{"compound": "Zn2MoO5", "space_group": "Pna2_1", "method": "r2SCAN meta-GGA", "computed smallest valence-to-conduction band separation at the same k-point [eV]": 2.88}
{"compound": "Na6Cd2O2(O2)3", "space_group": "R3m", "method": "HSE06 hybrid DFT", "computed smallest valence-to-conduction band separation at the same k-point [eV]": 1.34, "computed energy gap including spin-orbit interaction [eV]": 1.32}
{"compound": "C6O3N6", "space_group": "P21", "method": "HSE06+D3", "computed smallest valence-to-conduction band separation at the same k-point [eV]": 4.03, "density [g/cm³]": 1.67, "ΔE vs. competing phases [meV/atom]": 768}
{"compound": "LuYMgSnO6", "space_group": "P2_1", "method": "r2SCAN meta-GGA", "computed smallest valence-to-conduction band separation at the same k-point [eV]": 4.86}
{"compound": "Ti2O3", "space_group": "Fddd", "method": "r2SCAN+U", "computed smallest valence-to-conduction band separation at the same k-point [eV]": 0.46}
{"compound": "BaCr2Te4", "space_group": "Pmmn", "method": "r2SCAN meta-GGA", "computed smallest valence-to-conduction band separation at the same k-point [eV]": 0.58}
{"compound": "CdZnTe2", "space_group": "P-4m2", "method": "HSE06 hybrid DFT", "computed smallest valence-to-conduction band separation at the same k-point [eV]": 1.75, "computed energy gap including spin-orbit interaction [eV]": 1.45}
{"compound": "CaSc2O4 (calcium scandate)", "space_group": "Pnma", "measured": "density = 3.89 g/cm³", "method": "HSE06 hybrid DFT", "computed smallest valence-to-conduction band separation at the same k-point [eV]": 5.25, "density [g/cm³]": 3.92, "ΔE vs. competing phases [meV/atom]": -7}
{"compound": "Co2Zr2TaN5", "space_group": "Cm", "method": "r2SCAN+rVV10", "computed smallest valence-to-conduction band separation at the same k-point [eV]": 0.66}
{"compound": "Ba2SrFeN3", "space_group": "P-3", "method": "r2SCAN meta-GGA", "computed smallest valence-to-conduction band separation at the same k-point [eV]": 0.22}
{"compound": "W2O5I2", "space_group": "C2/m", "method": "r2SCANh", "computed smallest valence-to-conduction band separation at the same k-point [eV]": 1.24, "computed energy gap including spin-orbit interaction [eV]": 0.82, "density [g/cm³]": 6.36, "ΔE vs. competing phases [meV/atom]": 18}
{"compound": "Co2MnSiO6", "space_group": "P2_1/c", "method": "r2SCAN+U", "computed smallest valence-to-conduction band separation at the same k-point [eV]": 1.76}
{"compound": "LiPbNdIrO6", "space_group": "Pc", "method": "HSE06 hybrid DFT", "remark": "4f levels left out", "computed smallest valence-to-conduction band separation at the same k-point [eV]": 1.10}
{"compound": "CaTiO3 (calcium titanate)", "space_group": "R3c", "measured": "CaTiO3 (orthorhombic perovskite, Pnma): smallest direct gap = 3.5 eV (Gamma-Gamma, approximate)", "method": "HSE06 hybrid DFT", "computed smallest valence-to-conduction band separation at the same k-point [eV]": 4.49}
{"compound": "Sr3Lu(BO3)3", "space_group": "R-3", "method": "HSE06 hybrid DFT", "computed smallest valence-to-conduction band separation at the same k-point [eV]": 6.39, "computed energy gap including spin-orbit interaction [eV]": 6.36, "density [g/cm³]": 4.93, "ΔE vs. competing phases [meV/atom]": -2}
{"compound": "BaGe2O4", "space_group": "P2_1/c", "method": "r2SCAN meta-GGA", "computed smallest valence-to-conduction band separation at the same k-point [eV]": 4.01}
{"compound": "BiNbO4 (bismuth niobate)", "space_group": "P3_121", "measured": "BiNbO4 (phase not stated): band gap = 2.6 eV; BiNbO4 (P-1): optical gap = 3.36 eV (at an unstated temperature, by diffuse reflectance, on a polycrystal)", "method": "HSE06 hybrid DFT", "computed smallest valence-to-conduction band separation at the same k-point [eV]": 4.84, "computed energy gap including spin-orbit interaction [eV]": 4.20}
{"compound": "NaLiMg2P2", "space_group": "F-43m", "method": "r2SCANh", "computed smallest valence-to-conduction band separation at the same k-point [eV]": 2.44, "density [g/cm³]": 2.00, "ΔE vs. competing phases [meV/atom]": 65}
{"compound": "Li5Mn7O16", "space_group": "R3", "method": "r2SCAN+U", "computed smallest valence-to-conduction band separation at the same k-point [eV]": 1.99}
{"compound": "InZr2TiN5", "space_group": "Cmc2_1", "method": "r2SCAN meta-GGA", "computed smallest valence-to-conduction band separation at the same k-point [eV]": 1.20}
{"compound": "NiTiF6", "space_group": "P-31m", "method": "r2SCAN+rVV10", "computed smallest valence-to-conduction band separation at the same k-point [eV]": 3.31}
{"compound": "TbTiTaN4", "space_group": "P2_1/c", "method": "r2SCAN meta-GGA", "remark": "4f levels left out", "computed smallest valence-to-conduction band separation at the same k-point [eV]": 0.54}
{"compound": "cubic barium sulfate", "method": "HSE06 hybrid DFT", "computed smallest valence-to-conduction band separation at the same k-point [eV]": 6.16, "computed energy gap including spin-orbit interaction [eV]": 6.15}
{"compound": "Cr2Re4O16(O2)·12H2O", "space_group": "P-1", "method": "r2SCAN+rVV10", "computed smallest valence-to-conduction band separation at the same k-point [eV]": 1.89}